Simulation summary

AM05 gives C$_{18}$H$_{12}$N$_4$ [P$\bar{1}$] (at 2 gigapascals) a calculated direct gap E$_g$,dir of 1.288 eV.

DFT-r2SCAN predicts that Al$_2$GaN$_4$Sc [C2/m] has an a-axis length of 9.914 Å, a length of lattice vector b of 2.984 Å, a cell parameter along the c axis of 5.141 Å, a mass density of 4.980 g/cm^3, an average distance from each atom to its closest neighbor of 2.046 Å and a β angle of the conventional unit cell of 99.84 °.

rVV10 predicts that C$_{10}$H$_6$O$_6$ [C2/c] (at 3 gigapascals) has a calculated direct gap E$_g$,dir of 2.086 eV.

r2SCAN+D3(BJ) gives C30H32N2O2 [P-1] (at 1 GPa) an a-axis length of 7.257 Å, a cell parameter along the c axis of 9.699 Å, a mass density of 1.445 g/cm^3, an average distance from each atom to its closest neighbor of 1.149 Å, a shortest center-to-vertex distance in the H coordination polyhedron of 1.079 Å and a longest H bond length in the first coordination shell of 1.094 Å.

DFT-PBEsol gives Ba$_3$O$_8$SrV$_2$ [Amm2] a calculated VBM–CBM gap of 0.00 eV.

LMBJ predicts that In3PAs2 [I-4m2] has a reciprocal of the direction-averaged inverse hole effective mass of 0.156 m_e.

PBEsol+D3(BJ) gives Cu2CdSiTe3S [Pc] a calculated VBM–CBM gap of 0.31 eV.

SOGGA11-X gives Ca4Bi2O [I4/mmm] a calculated direct gap E$_g$,dir of 3.280 eV.

PET-OMat-S (machine-learned potential) gives AlFe$_3$Ge$_2$ [P6/mmm] a frequency of the lowest Γ-point optical mode (negative values denote imaginary frequencies) of 118.4 1/cm.

DFT-HSE06 gives CuTe$_8$Ti$_4$ [F$\bar{4}$3m] a volume per atom of 26.9 A^3/atom.

DFT-HSE06 predicts that F$_6$PtZn [R$\bar{3}$] has a volume per atom of 13.0 A^3/atom. Experimentally, it has a volume of 12.37 Å³/atom (diffraction).

DFT-r2SCAN predicts that AgCo$_2$Ti [P4/mmm] (remark: doubtful) has a longitudinal sound velocity v$_l$ (polycrystalline) of 5.669 km s⁻¹, a speed of sound (shear waves, polycrystal) of 3.249 km s⁻¹ and a Debye characteristic temperature from elastic data of 455.3 K.